Simulation summary

CaTiP2O8 [C2/m]; MACE-MPA-0 (machine-learned potential); mean atomic volume 12.8 Å³/atom
CsNa2VSe4 [I-42m]; PET-MAD-S 1.6+D3(BJ) (machine-learned potential); K0 22 GPa
CsKMnCl4Br2 [I-4m2]; PBEsol; formation enthalpy -1.44 eV/atom
Mg2Sc2Li [I4/mmm], +3% biaxial strain in the (100) plane; PBEsol; density of electronic states g(E) within roughly 0.2 eV on either side of the Fermi level 1.084 states/eV per atom; E_strain 7.239 meV atom⁻¹; ⟨σ∥⟩ (tension positive) 1.744 GPa
Pb2CdBr6 [P-31m], -1% uniaxial strain along [11-20]; rev-vdW-DF2; mean atomic volume 33.5 Å³/atom
Y6AsBi3Sb2 [C2], +3% uniaxial strain along [100]; MS2; theoretical electronic band gap 0.00 eV
K2Ti4O9 [C2/m], -1.2% uniaxial strain along [010]; HSE06; lattice parameter a 18.62 Å; cell parameter along the b axis 3.720 Å; unit cell dimension c 12.05 Å; crystallographic density Dx 3.440 g/cm³; ⟨dNN⟩ 1.933 Å; shortest center-to-vertex distance in the K coordination polyhedron 2.684 Å [experiment: K2Ti4O9 (C2/m): a = 18.25, b = 3.79, c = 12.01 Å (on the paper's own axes)]
Ca2CoBiO6 [C2/m]; LDA; mean atomic volume 11.7 Å³/atom